Calculated properties

zincblende ZnO | HSE06 | calculated VBM–CBM gap 2.4 eV [experiment: band gap = 3.27 eV (zinc blende)]
NaLuSnO4 in #62 | HSE06 | calculated VBM–CBM gap 3.6 eV
PbV2O6 in #12 | r2SCAN+U | calculated VBM–CBM gap 2.0 eV [experiment: PbV2O6 (Pnma): band gap = 2.6 eV]
CrZr6I12 in R-3 | HSE06 | calculated VBM–CBM gap 1.6 eV
AsS2 in #6 | r2SCAN+rVV10 | calculated VBM–CBM gap 0.5 eV
Mg2AlO2(BO3) in #10 | DD-r2SCANH | calculated VBM–CBM gap 7.1 eV
cristobalite-like GeSe2 in #122 | HSE06 | calculated VBM–CBM gap 2.4 eV [experiment: GeSe2 (amorphous): optical gap = 2.25 eV]
La3Pt4Cu4 in #71 | r2SCAN | calculated VBM–CBM gap 0.0 eV